First-principles data

## In3Bi2 (space group P-3m1)
PBEsol results
V/N: 31 Å3/atom

## MgZnCd2TeSe3 (space group Cm)
PBEsol results
V/N: 28 Å3/atom

## AgLaSb (space group #187)
rev-vdW-DF2 results
V/N: 27 Å3/atom

## Ti$_{3}$S$_{2}$Se$_{4}$ (space group #156), under biaxial strain of +0.5% in the (0001) plane
LDA results
V/N: 19 Å3/atom

## Ti$_{2}$LaKO$_{6}$ (space group #12), ε_[010] = +2%, uniaxial
PBEsol results
V/N: 17 Å3/atom

## Pb$_{3}$Sn$_{3}$Si$_{2}$ (space group #156)
r2SCAN results
V/N: 33 Å3/atom

## In$_{4}$SbP$_{3}$ (space group #221)
PBEsol results
V/N: 22 Å3/atom

## CsLuS2 (space group R-3m)
r2SCAN50 results
V/N: 28 Å3/atom

## PtTa (space group #51), ε_[001] = +2%, uniaxial
EAM (force field) results
remark: doubtful: it relaxed to a cell whose proportions differ from the given one's by over 8%
V/N: 17 Å3/atom

## AgPdZr (space group #129)
TM results
V/N: 18 Å3/atom

## ReNbTa$_{2}$ (space group #225)
rev-vdW-DF2 results
V/N: 17 Å3/atom

## Ca$_{3}$GeO (space group #74)
SG4 results
V/N: 21 Å3/atom
observed: Ca3GeO (Pm-3m): volume 21.14 Å³/atom (diffraction)

## Ru3CdAl4 (space group Pmmm)
PET-MAD-S 1.6 (machine-learned potential) results
V/N: 14 Å3/atom

## ScCu4Cd (space group F-43m), +1.2% biaxial strain in the (110) plane
LDA results
V/N: 14 Å3/atom

## Zn3CdS4 (space group P63mc)
PET-OMat-S (machine-learned potential) results
V/N: 22 Å3/atom

## CuPS (space group #31)
MACE-MPA-0 (machine-learned potential) results
V/N: 16 Å3/atom